SrTiPd2Al in I-4m2 by PBEsol -> ΔEf -0.54 eV per atom
Sc3Sb2 in R-3m, on the lattice of Sc3Bi2 by HSE06 -> frequency of the lowest Γ-point optical mode (negative values denote imaginary frequencies) 26.48 1/cm
In4NP2As in P-4m2 by r²SCAN+rVV10 (remark: doubtful: it includes the strain energy of another functional's geometry) -> ΔEf -0.19 eV per atom
La2Cr2O3Se2 in I4/mmm by WC (remark: not the ground state; doubtful: it includes the strain energy of another functional's geometry) -> ΔEf -2.17 eV per atom
Co5Pd in P-3m1, at 15 GPa by LAK -> electronic density of states near the Fermi level (within about 0.2 eV) 0.660 states/eV per atom, spin polarisation near the Fermi level -63.17 %, largest on-site spin moment 1.977 μ_B
NaRhF6 in R-3 by PBEsol -> average volume per atom 13.4 Å^3/atom
SrIrZn2 in R3m by HSE06 -> electronic density of states near the Fermi level (within about 0.2 eV) 0.346 states/eV per atom, mean magnitude of the group velocity on the Fermi surface 5.383 10⁵ m/s, Voigt–Reuss–Hill shear modulus 23.13 GPa, Hill-averaged Young's modulus 61.87 GPa, elastic stiffness coefficient c11 134.9 GPa, elastic stiffness coefficient c12 79.13 GPa
rock-salt TlCl by PBEsol -> bulk elastic modulus 23 GPa; vs measured: TlCl (CsCl type, Pm-3m): bulk modulus 23.63 GPa (single crystal, 298 K, adiabatic, ultrasonic pulse)
wolframite-type ScNbO4 in P2/c, (001)-plane biaxial strain: +3%, cell clamped out of plane by PBEsol (remark: without LO-TO splitting) -> highest optical phonon frequency at Γ 759 1/cm
ordered Mg0.5Cd0.5S in R3m, -1.5% biaxial strain parallel to (0001) by CHGNet 0.3.0 (machine-learned potential) -> elastic strain energy 1.923 meV atom⁻¹, half-trace of the in-plane stress tensor (compression negative) -0.827 GPa
K2SiCl6 in Fm-3m by N12 (remark: without LO-TO splitting) -> highest optical phonon frequency at Γ 422 1/cm
Sc4Pt3 in R-3m by PBEsol -> bulk resistivity at room temperature 36.5 μΩ-cm
Zr3N in P6_322 by PET-OMat-S (machine-learned potential) -> average volume per atom 18.2 Å^3/atom
wurtzite BeO, under an applied pressure of 6 GPa by HSE06 -> calculated Eg^dir 9.821 eV; vs measured: BeO (P63mc) at ambient pressure: band gap 10.6 eV
ordered Sn0.5Ge0.25Si0.25 in R3m, -1.5% biaxial strain parallel to (0001) by PET-OMAD-S (machine-learned potential) -> average volume per atom 27.1 Å^3/atom
CrPdFeNi3 in R3m by AM05 (remark: not the ground state; doubtful: it includes the strain energy of another functional's geometry) -> enthalpy of mixing ΔH_mix from the F-43m end members CrPdNi4 and CrPdFe4 -26.95 meV atom⁻¹
Al5P2AsSb2 in R3m, -1% biaxial strain parallel to (0001) by HSE06 -> calculated Eg^dir 1.205 eV, elastic strain energy 2.421 meV atom⁻¹, half-trace of the in-plane stress tensor (compression negative) -1.581 GPa
ordered MnIn0.5Ga0.5 in P4/mmm, constrained to the Ti2InGa lattice by HSE06 -> magnetization M 2.07 μB per atom
ZrV4Mo3 in P4/mmm by r2SCAN -> ρ 8.009 g/cm3, average nearest-neighbor distance 2.670 Å, lattice constant a 4.370 Å, c-axis length 6.328 Å, mean distance between the zirconium site and the 8 closest atoms 2.757 Å
CuAlBr4 in I-4 by PET-MAD-S 1.6 (machine-learned potential) -> frequency of the lowest Γ-point optical mode (negative values denote imaginary frequencies) 49.80 1/cm
Ca5Cu in P4/mmm by HSE06 -> electronic density of states near the Fermi level (within about 0.4 eV) 0.829 states/eV per atom
Tl2Ga2Se3Te in R3m by SevenNet-l3i5+D3(BJ) (machine-learned potential) (remark: without LO-TO splitting) -> highest optical phonon frequency at Γ 260 1/cm
Mg2ZnO3 in C2/c by PET-OMat-S+D3(BJ) (machine-learned potential) -> mean phonon thermal conductivity κph at a temperature of 300 K 11.30 W/(m·K), orientation-averaged phonon thermal conductivity at room temperature for isotopically pure material 11.55 W/(m·K)
Ti4InSnC2 in P-6m2 by PET-MAD-S 1.6 (machine-learned potential) -> ΔEf -0.83 eV per atom
Ti3Mo in Cmcm by HSE06 -> electronic density of states near the Fermi level (within about 0.2 eV) 0.740 states/eV per atom
Ca2LaRuO6 in P-1, on the lattice of Ba2LaRuO6 by MS-B86bl -> largest on-site spin moment 2.093 μ_B
BaSi2 in P4_332 by SG4 -> average volume per atom 24.4 Å^3/atom; vs measured: BaSi2 (P-3m1): volume 25.20 Å³/atom (diffraction)
AgAlC4N4 in P-43m by WC -> ΔEf 0.36 eV per atom
V5MoN6 in P-62m by PET-OMat-S (machine-learned potential) -> Voigt–Reuss–Hill shear modulus 242.9 GPa, Hill-averaged Young's modulus 592.7 GPa, elastic stiffness coefficient c11 659.9 GPa, elastic stiffness coefficient c12 188.5 GPa, elastic stiffness coefficient c13 158.2 GPa, elastic stiffness coefficient c33 857.7 GPa
CsKRb2Na4Te4 in I4mm by MACE-MPA-0 (machine-learned potential) -> ΔEf -1.02 eV per atom
RhCu8 in I4/mmm by LDA -> electronic density of states near the Fermi level (within about 0.2 eV) 0.440 states/eV per atom
Li2S in Pnma, -1.5% biaxial strain parallel to (100) by r²SCAN+D3(BJ) -> total (electronic + ionic) dielectric constant 11.9